{"formula": "GaSe", "sg": "P-6m2", "case": "Rh substituting for Ga (site 1 of 2), 1 in 16", "xc": "r2SCAN+D3(BJ)-ATM", "calculated maximum gap around the Fermi energy [eV]": 0.327, "calculated gap between the highest occupied and lowest unoccupied levels [eV]": 0.000, "experiment": "undoped GaSe (P-6m2): band gap 2.0 eV (300 K)"}
{"formula": "HgZn3Se4", "sg": "No. 31", "xc": "GAM", "calculated maximum gap around the Fermi energy [eV]": 0.892, "calculated gap between the highest occupied and lowest unoccupied levels [eV]": 0.892}
{"formula": "CdZn3S2Se2", "sg": "R3m", "xc": "DSH", "calculated maximum gap around the Fermi energy [eV]": 2.943, "calculated gap between the highest occupied and lowest unoccupied levels [eV]": 2.943}
{"formula": "Ga5Al3P3As5", "sg": "P3m1", "xc": "DFT-HSE06", "calculated maximum gap around the Fermi energy [eV]": 1.720, "calculated gap between the highest occupied and lowest unoccupied levels [eV]": 1.720}
{"formula": "Cs4Ag2PBi", "sg": "No. 38", "xc": "HISS", "calculated maximum gap around the Fermi energy [eV]": 1.718, "calculated gap between the highest occupied and lowest unoccupied levels [eV]": 1.718}
{"formula": "HfTiNi2Si2", "sg": "R3m", "case": "neutral Ni vacancy (next to 3 Hf, 4 Si and 1 Ti), 24-atom cell", "xc": "HISS", "calculated maximum gap around the Fermi energy [eV]": 0.314, "calculated gap between the highest occupied and lowest unoccupied levels [eV]": 0.314}
{"formula": "ZrSiO4", "sg": "I41/amd", "case": "Ag substituting for Zr, 1 in 6", "xc": "DFT-PBEsol", "remark": "doubtful: the moment doesn't fit the electron count, so bands are partly filled on this k-mesh", "calculated maximum gap around the Fermi energy [eV]": 3.640, "calculated gap between the highest occupied and lowest unoccupied levels [eV]": 0.000, "experiment": "undoped ZrSiO4 (body-centred tetragonal, I41/amd): band gap 6.5 eV (approximate)"}
{"formula": "KLi3Ta4O12", "sg": "Im-3", "case": "S substituting for O, 1 in 24", "xc": "DFT-HSE06", "calculated maximum gap around the Fermi energy [eV]": 2.843, "calculated gap between the highest occupied and lowest unoccupied levels [eV]": 2.843}
{"formula": "Na2CdTiO4", "sg": "No. 82", "xc": "HISS", "calculated maximum gap around the Fermi energy [eV]": 5.210, "calculated gap between the highest occupied and lowest unoccupied levels [eV]": 5.210}
{"formula": "akimotoite (magnesium metasilicate)", "sg": "No. 148", "case": "H dopant on an O site (H_{O}), 1 in 42", "xc": "DSH", "calculated maximum gap around the Fermi energy [eV]": 4.995, "calculated gap between the highest occupied and lowest unoccupied levels [eV]": 4.040, "net spin magnetisation per cell [μ_B]": 1, "max. atomic spin moment ms [μ_B]": 0.171, "experiment": "undoped MgSiO3 (enstatite, Pbca): band gap 8.8 eV (300 K, normal-incidence specular reflectance)"}
{"formula": "pyrochlore indium disilicate", "case": "Ge dopant on an O site (Ge_{O}) (4-fold site), 1 in 28", "xc": "DD-r2SCANH", "calculated maximum gap around the Fermi energy [eV]": 3.109, "calculated gap between the highest occupied and lowest unoccupied levels [eV]": 3.109}
{"formula": "zircon-type lutetium orthovanadate", "sg": "No. 141", "xc": "r2SCAN0", "calculated maximum gap around the Fermi energy [eV]": 5.642, "calculated gap between the highest occupied and lowest unoccupied levels [eV]": 5.642, "experiment": "band gap 3.8 eV (single crystal)"}
{"formula": "monoclinic indium vanadate", "sg": "No. 12", "case": "Ir dopant on a vanadium site (Ir_{V}) (site 1 of 2), 1 in 4", "xc": "TASK", "calculated maximum gap around the Fermi energy [eV]": 1.280, "calculated gap between the highest occupied and lowest unoccupied levels [eV]": 1.280}
{"formula": "LiZrRhSn", "sg": "No. 216", "xc": "rVV10", "calculated maximum gap around the Fermi energy [eV]": 1.280, "calculated gap between the highest occupied and lowest unoccupied levels [eV]": 1.280}
{"formula": "KTO", "sg": "No. 65", "case": "neutral O vacancy defect (Vac_{O}) (site 3 of 3), 30-atom cell", "xc": "WC", "remark": "doubtful: the moment doesn't fit the electron count, so bands are partly filled on this k-mesh", "calculated maximum gap around the Fermi energy [eV]": 2.567, "calculated gap between the highest occupied and lowest unoccupied levels [eV]": 0.000, "experiment": "undoped KTaO3 (perovskite, Pm-3m): band gap 3.5 eV"}
{"formula": "Zn3N2", "sg": "Ia-3", "case": "Cu substituting for Zn, 1 in 24", "xc": "DFT-HSE06", "calculated maximum gap around the Fermi energy [eV]": 0.886, "calculated gap between the highest occupied and lowest unoccupied levels [eV]": 0.000, "experiment": "Zn3N2 (Ia-3): optical gap 1.52 eV (film, direct transition assumed, optical absorption)"}
{"formula": "cristobalite-type PNO", "sg": "No. 24", "case": "Sb dopant on a P site (Sb_{P}), 1 in 12", "xc": "mTASK", "calculated maximum gap around the Fermi energy [eV]": 4.548, "calculated gap between the highest occupied and lowest unoccupied levels [eV]": 4.548}
{"formula": "KFeTi2O6", "sg": "No. 15", "case": "S dopant on an O site (S_{O}) (site 3 of 3), 1 in 24", "xc": "HISS", "remark": "not the ground state", "calculated maximum gap around the Fermi energy [eV]": 3.619, "calculated gap between the highest occupied and lowest unoccupied levels [eV]": 3.619, "net spin magnetisation per cell [μ_B]": 20, "max. atomic spin moment ms [μ_B]": 4.031}
{"formula": "cubic magnesium germanide", "case": "Se dopant on a Ge site (Se_{Ge}), 1 in 16", "xc": "r2SCAN+D3(BJ)", "calculated maximum gap around the Fermi energy [eV]": 0.311, "calculated gap between the highest occupied and lowest unoccupied levels [eV]": 0.000, "experiment": "undoped Mg2Ge (CaF2 type, Fm-3m): band gap 0.57 eV (indirect, optical)"}
{"formula": "Th2S3-type titanium sesquioxide", "xc": "DFT-r2SCAN", "calculated maximum gap around the Fermi energy [eV]": 0.271, "calculated gap between the highest occupied and lowest unoccupied levels [eV]": 0.271, "experiment": "Ti2O3 (α, R-3c): band gap 0.1 eV (approximate value)"}
{"formula": "Ba2TiSnO6", "sg": "No. 225", "case": "Se dopant on an O site (Se_{O}), 1 in 24", "xc": "evGW0@PBEsol", "calculated maximum gap around the Fermi energy [eV]": 4.223, "calculated gap between the highest occupied and lowest unoccupied levels [eV]": 4.223}
{"formula": "CdZn5Se3Te3", "sg": "No. 8", "case": "Sb dopant on a Se site (Sb_{Se}) (site 2 of 3), 1 in 9", "xc": "DFT-HSE06", "calculated maximum gap around the Fermi energy [eV]": 0.888, "calculated gap between the highest occupied and lowest unoccupied levels [eV]": 0.532, "net spin magnetisation per cell [μ_B]": 1, "max. atomic spin moment ms [μ_B]": 0.244}
{"formula": "Mg8C8GeN15", "sg": "No. 160", "case": "close pair", "xc": "HISS", "calculated maximum gap around the Fermi energy [eV]": 1.891, "calculated gap between the highest occupied and lowest unoccupied levels [eV]": 1.838, "net spin magnetisation per cell [μ_B]": 2, "max. atomic spin moment ms [μ_B]": 0.242}
{"formula": "RbKS", "sg": "No. 62", "case": "Ca dopant on a Rb site (Ca_{Rb}), 1 in 8", "xc": "AM05", "calculated maximum gap around the Fermi energy [eV]": 1.762, "calculated gap between the highest occupied and lowest unoccupied levels [eV]": 0.000}